* Ga4ScN5 (space group I4/m, No. 87): PBEsol lowest zone-center optical phonon frequency (negative if imaginary) 60.83 1/cm, one-third of the trace of the high-frequency dielectric tensor 8.849, long-wavelength index of refraction (isotropic average) 2.975, optical birefringence (extraordinary minus ordinary) -0.014
* ZnBa2P2 (space group Ibam, No. 72): WC volume per atom 27.8 Å³/atom
* VSnS4 (space group P2/m, No. 10): BEEF-vdW (remark: doubtful: it relaxed to a cell whose proportions differ from the given one's by over 8%) ΔHf -0.57 eV/atom
* chalcopyrite AlGaN2, -2.25% equibiaxial strain in (001), other strain components zero: PET-OMat-S (machine-learned potential) (remark: without LO-TO splitting) maximum zone-center phonon frequency (no LO-TO splitting) 747 1/cm
* InTlCl3 (space group R3, No. 146): PBEsol volume per atom 31.1 Å³/atom
* AlGa2InP4 (space group I-4, No. 82): revPBE0 computed energy gap 3.03 eV
* ScNb2Al4 (space group I4/mmm): r2SCAN electronic DOS in a window of about ±0.2 eV centered on the Fermi energy 0.403 states/eV per atom
* InPdAgLa (space group R3m, No. 160): mBEEF electronic DOS in a window of about ±0.2 eV centered on the Fermi energy 0.724 states/eV per atom, mean Fermi velocity ⟨vF⟩ 4.049 10⁵ m/s
* MoTaCN (space group Pmm2, No. 25): PET-OMat-S (machine-learned potential) volume per atom 10.7 Å³/atom
* SnHgS2 (space group R-3m, No. 166): r2SCAN+rVV10+SOC electronic DOS in a window of about ±0.2 eV centered on the Fermi energy 0.167 states/eV per atom
* ZrHf2SSe5 (space group Cm, No. 8): HSE06+D3 volume per atom 25.2 Å³/atom
* CuAl2-type iron distannide: PBEsol (remark: not the ground state) magnetic moment per atom 0.46 μ_B/atom
* Cu7P (space group Fm-3m, No. 225): PET-MAD-S 1.6 (machine-learned potential) volume per atom 11.6 Å³/atom
* Ga2Fe2La (space group I4/mmm, No. 139): PBEsol volume per atom 17.3 Å³/atom
* ZrAg3NaSe4 (space group P-43m, No. 215): LDA computed min. direct gap 1.670 eV
* SnCu2ZnTe3Se (space group Cm, No. 8): r2SCAN ΔHf -0.31 eV/atom
* methane (space group I-43m, No. 217), at 1.5 gigapascals: vdW-DF-C09 volume per atom 7.0 Å³/atom
* Ga2In4As3Sb3 (space group P3m1, No. 156), uniaxially strained by -0.5% along [1-100]: r2SCAN average transverse strain 0.128 %
* SnRh3 (space group P63/mmc, No. 194), lattice fixed to that of Ni3Sn: SCAN+rVV10 (remark: doubtful) electronic DOS in a window of about ±0.2 eV centered on the Fermi energy 0.637 states/eV per atom
* RhLuF6 (space group R-3, No. 148): N12 (remark: doubtful: it includes the strain energy of another functional's geometry) ΔHf -2.84 eV/atom
* AuK2I (space group Fm-3m, No. 225): SevenNet-l3i5 (machine-learned potential) bulk elastic modulus 16 GPa
* SnZnAu2Se3S (space group Cm, No. 8): HSE06 computed energy gap 0.50 eV
* PbSrN2 (space group I-42d, No. 122): PBEsol (remark: without LO-TO splitting) maximum zone-center phonon frequency (no LO-TO splitting) 545 1/cm
* Zn3MgO4 (space group P-43m, No. 215), -4.5% strain along [001], no Poisson relaxation: HSE06 computed min. direct gap 3.110 eV; vs experiment: Mg0.25Zn0.75O (alloy, wurtzite, P63mc): band gap = 3.8 eV (film, 300 K, optical absorption)